formula	space group	theory	result	experiment
Ba7Ca8AgO16	Pm	r2SCAN	shear modulus 36 GPa; Young's modulus 94 GPa	-
Ba6ZnSnO2 (010)	Imm2	r2SCAN	adsorption energy of whole NH3 in r2SCAN -0.50 eV	-
YBiFeCrO6	Pc	HSE06	largest atomic moment 4.00 μB; magnetisation 0.20 T; lead of parallel spins over the best other order -26 meV per magnetic atom	-
GeS2	I-42d	r2SCAN	volume 24.2 Å³ per atom	volume = 22.88 Å³/atom (diffraction)
CaSnS2	P21/m	HSE06+D3	calculated least direct gap 2.45 eV; density 4.07 g/cm³	-
CsCuHfTe3	Cmcm	r²SCAN+rVV10	volume 31.6 Å³ per atom	-
KNaLa4Ge2Te3	P3m1	PBEsol	mean surface energy of the equilibrium shape 0.20 J/m²; share of the equilibrium shape on its main form of face 71 %; flatness of the equilibrium shape 5.37; elongation of the equilibrium shape 1; sphericity of the equilibrium shape 0.57; formation energy of a 5 nm particle -1.007 eV per atom	-
ordered Sr0.25Ca0.75HfO3	R3	a switching path (energies and Berry phases in r²SCAN)	ideal switching field 4.4 MV/cm	-